FeTeCl7 (P1), at p = 8 GPa
functional: rev-vdW-DF2
computed band gap: 0.7 eV

Mg2SiO4 (P-3m1), -0.8% biaxial strain in the (0001) plane
functional: HSE06
computed band gap: 6.8 eV
experiment: unstrained Mg2SiO4 (forsterite, Pnma): optical gap = 7.5 eV (single crystal, onset of absorption, possibly excitonic, band gap may be higher, optical transmission)

HfPtS4 (C2/m)
functional: HSE06+D3(BJ)
computed band gap: 1.4 eV

MgHg6S7 (R3m)
functional: TM
computed band gap: 0.0 eV

CrPt7 (I4/mmm), uniaxially strained by +3% along [001]
functional: revTPSS
computed band gap: 0.0 eV

CuIn4ScO8 (F-43m), with the lattice vectors of CuIn4AlO8
functional: BEEF-vdW
computed band gap: 0.0 eV

Zr3Ga3Al2 (Pmmm), +0.75% (100) biaxial strain
functional: r²SCAN
computed band gap: 0.0 eV

TiHf2VO8 (C222), with the lattice vectors of TiHf2NbO8
functional: r²SCAN
computed band gap: 0.0 eV

TiCrAlC (P-3m1)
functional: optB88-vdW
computed band gap: 0.0 eV

B19 WIr (Pmma), +2.4% uniaxial strain along [001], other dimensions held
functional: HSE06
computed band gap: 0.0 eV

ZrGeSi2O8 (Pm)
functional: HSE06
computed band gap: 3.2 eV

Ni4In2SnSb (Pm)
functional: HSE06
computed band gap: 0.0 eV

Ti3Pt4Bi4 (I-42m)
functional: TASK
computed band gap: 0.7 eV

FeSn2C6P6 (P-31m)
functional: HSE06
computed band gap: 1.2 eV

Mg2Cd3Se3Te2 (R3m), -4.5% (10-10) biaxial strain
functional: HSE06
computed band gap: 1.0 eV

LaNiO6Br (P312)
functional: mBEEF
remark: not the ground state
computed band gap: 1.0 eV

Hf4ScGaN2 (P-6m2)
functional: SCAN
computed band gap: 0.0 eV

In6BSb7 (R3)
functional: HISS
computed band gap: 0.9 eV

C26H10N4S4 (P-1)
functional: HSE06+D3(BJ)
computed band gap: 0.9 eV

BaLi2GeS4 (I-42m)
functional: HSE06
computed band gap: 3.3 eV
experiment: band gap = 3.66 eV (powder)

Ba2TlNbO6 (I4/m)
functional: HSE06
computed band gap: 3.6 eV

K2LiGaF6 (Fm-3m)
functional: HSE06
computed band gap: 8.8 eV

Mn3Pt12Cu (P4/mmm)
functional: r²SCAN+rVV10
computed band gap: 0.0 eV

IrCo2NiAl4 (R-3m)
functional: HSE06
computed band gap: 0.0 eV

ilmenite-type ZnSnO3 (R-3), +0.5% uniaxial strain along [0001]
functional: GLLB-SC
computed band gap: 3.4 eV
experiment: unstrained ZnSnO3 (R-3): band gap = 3.7 eV (powder, optical absorption)

Ta3TiC2Ge2 (P3m1)
functional: rMS-RPBEl
computed band gap: 0.0 eV

VSnS3Se (Ima2), +2% biaxial strain in (001), no Poisson relaxation
functional: PBEsol+DMFT
computed band gap: 0.0 eV

In3AlSbP2As (Ima2)
functional: PBE0
computed band gap: 1.4 eV

AgSeO3 (C2/m)
functional: SCAN+rVV10
computed band gap: 0.0 eV

Pb2ZnHgTe4 (P2/m), at p = 6 GPa
functional: HSE06
computed band gap: 0.0 eV

Co2Pt2Ni3Al7 (P4/mmm)
functional: PBEsol
computed band gap: 0.0 eV

TiIr (Pm-3m), at 4 GPa
functional: HSE06
computed band gap: 0.0 eV
experiment: TiIr (phase not stated) at ambient pressure: band gap = 0 eV (a metal, no gap)